Calculated properties

| Formula | Symmetry | System | Theory | Remark | Result | experimental value |
|---|---|---|---|---|---|---|
| Br2ClRb | No. 8 | (010) slab, 12.8 Å slab | DFT (LDA) | - | theoretical lowest direct bandgap 1.986 eV | - |
| magnesium orthogermanate (Mg2GeO4) | No. 70 | (001) slab, 10.8 Å slab | DFT-PBEsol | - | theoretical lowest direct bandgap 2.909 eV | Mg2GeO4 (spinel, Fd-3m): optical gap = 5.1 eV (film, spectroscopic ellipsometry) |
| ordered W0.6Mo0.4S1.2Se0.8 | No. 8 | 2D form, 2L | rVV10 | - | hole conductivity effective mass (directional harmonic mean) 1.077 m0 | - |
| CuMg4O5 | No. 139 | (110) slab, 6.3 Å slab | HSEsol | - | total magnetic moment per atom 0.10 μB/atom | - |
| Ga5AlPSb5 | P1 | neutral Al-on-Sb antisite (site 2 of 5), 24-atom cell, from the pure elements | r²SCAN+rVV10 | doubtful | E_form 1.51 eV | - |
| Ge2Hf2Ru | No. 127 | (100) slab, 6.4 Å slab | DFT-r2SCAN | - | surface energy 2.05 J m⁻² | - |
| AuFe2Zr3 | No. 123 | - | MACE-MPA-0 (machine-learned potential) | - | min. optical phonon freq. at Γ (imag. as negative) 38.15 cm-1 | - |
| MnNi2O9Sr3 | No. 164 | - | vdW-DF2 | - | near-Fermi-level density of states (DOS, window half-width ≈ 0.4 eV) 0.953 states/eV per atom; spin polarisation near the Fermi level 23.72 %; largest local magnetic moment (spin contribution) 2.146 μ_B | - |
| GaTiZn | No. 194 | (11-20) slab, 8.4 Å slab | DFT-r2SCAN | - | near-Fermi-level density of states (DOS, window half-width ≈ 0.2 eV) 0.616 states/eV per atom | - |
| AuBaGe | No. 194 | - | optB88-vdW | - | near-Fermi-level density of states (DOS, window half-width ≈ 0.4 eV) 0.740 states/eV per atom | - |
| Li2PbS2Se2Sn | No. 3 | - | DFT-r2SCAN | - | atomic volume 24.1 Å³ per atom | - |
| LaSiZn | No. 109 | - | PET-MAD-S 1.6 (machine-learned potential) | - | min. optical phonon freq. at Γ (imag. as negative) 59.72 cm-1 | - |
| Ti2Ga | I4/mmm | Zr substituting for Ti, 1 in 18 | DFT-r2SCAN | - | unit cell dimension a 3.201 Å; unit-cell edge length c 9.624 Å; mean dopant–neighbour distance over the 14 closest atoms 2.995 Å; ΔV/V (per-atom volumes) 1.640 % | - |
| GaGeMn | No. 139 | (001) slab, 5.7 Å slab | rVV10+SOC | doubtful: it includes the strain energy of another functional's geometry | surface energy 1.07 J m⁻² | - |
| Pt4Ta | No. 87 | - | DFT-PBEsol | - | c33 393.2 GPa; c44 138.6 GPa; Hill-averaged Poisson ratio 0.336; longitudinal sound velocity v_l (polycrystalline) 4.540 km/s; speed of sound (shear waves, polycrystal) 2.258 km/s; elastic Debye temperature θ_D 303.7 K | - |
| NbReS4 | No. 2 | 2D form, 2L | MVS | doubtful: so small a gap may close between the k-points | theoretical energy gap 0.02 eV | NbReS4 (alloy, P-6m2): optical gap = 1.03 eV (1 layer, FTIR absorption onset) |
| Al3Ga2InSSe5 | No. 8 | - | HSE06+D3(BJ) | doubtful: it includes the strain energy of another functional's geometry | E_mix (ref. InGa5Se5S and InAl5Se5S, both Cm) -16.12 meV atom⁻¹ | - |
| Ba2O9V3 | No. 4 | Rh_V (site 2 of 3), 1 out of 6 | DFT-r2SCAN | - | net spin magnetic moment per cell 2 μ_B; largest local magnetic moment (spin contribution) 0.695 μ_B | - |
| NbW | No. 227 | (111) slab, 18.5 Å slab | DFT-r2SCAN | - | near-Fermi-level density of states (DOS, window half-width ≈ 0.2 eV) 0.745 states/eV per atom | - |
| Fe5Ni | No. 12 | (010) slab, 3.6 Å slab | PBEsol+DMFT | not the ground state | theoretical energy gap 0.00 eV | - |
| CoFe2Ni | No. 47 | (110) slab, 6.1 Å slab | DFT-r2SCAN | doubtful: it includes the strain energy of another functional's geometry | surface energy 2.31 J m⁻² | - |
| Fe4Ir | I4/m | (110) surface, 9.1 Å film | DFT-r2SCAN | doubtful: it includes the strain energy of another functional's geometry | surface energy 2.59 J m⁻² | - |
| In2NbO8V | No. 82 | - | PBEsol+U | doubtful | m_e* 1.12 m0 | - |
| BaSrAg2Te2F2 | P4mm | H substituting for F, 1 in 8 | DFT-PBEsol | - | substitution energy E_sub 4.94 eV | - |